compound & space group & case & functional & remark & result & experiment \\
\hline
Hf$_2$Ta$_2$S$_4$Te$_3$Se & - & free-standing 2D crystal & PBEsol & - & mean density of states in a window of roughly ±0.4 eV centred on E$_{F}$ 0.412 states/eV per atom; mixing energy relative to isostructural HfTaS$_{2}$Se$_{2}$ and HfTaS$_{2}$Te$_{2}$ sheets 1.710 meV/atom & - \\
cubic magnesium copper oxide (MgCu$_{6}$O$_{8}$) & Fm$\bar{3}$m, No. 225 & - & HSE06 & - & mean density of states in a window of roughly ±0.4 eV centred on E$_{F}$ 0.345 states/eV per atom & - \\
Y5AsSb4 & I4/mmm & (110) surface, 12.1 Å film & r2SCAN+rVV10 & - & mean density of states in a window of roughly ±0.2 eV centred on E$_{F}$ 0.089 states/eV per atom & - \\
rhombohedral Ta$_{3}$MoS$_{7}$Se & R3m, No. 160 & - & r2SCAN+D3(BJ) & - & mean density of states in a window of roughly ±0.4 eV centred on E$_{F}$ 0.488 states/eV per atom & - \\
monoclinic calcium thallium bromide (CaTl$_{2}$Br$_{4}$) & C2/m, No. 12 & (100) face, thickness t = 6.1 Å & HSE06+BSE & - & binding energy E$_{bind}$ of the lowest momentum-direct exciton 1.496 eV; photon energy of the first optically allowed exciton resonance 2.920 eV & - \\
triclinic Sc$_{14}$Hf$_{14}$Ir$_{19}$Pd$_{2}$ intermetallic & P1, No. 1 & pair in the close arrangement & r2SCAN & doubtful: the cells may differ in a second way, such as a distortion that only some of them made, so their differences needn't come from the stated change & defect–defect interaction energy (negative if attractive) -0.101 eV & - \\
hexagonal calcium iridium oxide (Ca$_{5}$Ir$_{3}$O$_{12}$) & P$\bar{6}$2m, No. 189 & - & r2SCAN & - & lattice parameter a 9.397 Å; unit-cell parameter c 3.212 Å & a = 9.421, c = 3.194 Å (hexagonal spin-chain, single crystal, single-crystal X-ray diffraction) \\
trigonal U$_{3}$O$_{8}$ (triuranium octoxide) & P$\bar{3}$1m, No. 162 & - & r2SCAN & - & largest atomic spin magnetic moment 1.186 μB & - \\